First-principles data

We ran SevenNet-l3i5 (machine-learned potential) on the neutral Sn vacancy (site 2 of 2) in Ag3Cu3Sn2 (Pmm2) (under -0.75% of biaxial strain in the (100) plane (on the ordered crystal's own axes), 32-atom cell, from the pure elements) (remark: doubtful: it relaxed to a cell whose proportions differ from the given one's by over 8%) and found that its formation energy is 1.1 eV.
We ran GGA-PBEsol on B substituting for C in zinc-blende TiC (F-43m) (1 in 16) (remark: doubtful) and found that its total spin moment ms of the cell is 0.323 Bohr magnetons and its highest spin moment of any atom is 0.025 Bohr magnetons.
When a neutral Al-on-Ir antisite defect in CsCl-type AlIr (32-atom cell, Ir-rich) is calculated with r²SCAN, the formation energy is 4.3 eV.
When a neutral Mg-on-Fe antisite defect in MgFe2O4 (I41/amd) (28-atom cell, from the pure elements) is calculated with GGA-PBEsol, the formation energy is -3.3 eV.
We ran MACE-MPA-0 (machine-learned potential) on the (100) surface of CoPdSi2 (P21) (9.3 Å film) and found that its surface energy per unit area is 1.1 J m-2.
We ran HSE on the wurtzite LiCl(10-10) surface (10.2 Å film) and found that its ionisation energy is 8.5 eV.
We ran r2SCAN+D3(BJ) on an atomically thin sheet of AgP2BiSe6 (R-3) (3 layers) and found that its calculated minimum vertical band gap is 1.861 eV. In the lab, AgP2BiSe6 (R-3) shows a smallest direct gap of 1.67 eV (at 20 K, by thermoreflectance, on a thin flake).
We ran GGA-PBEsol on Ta8B3C (P422) and found that its formation energy is -0.5 eV per atom.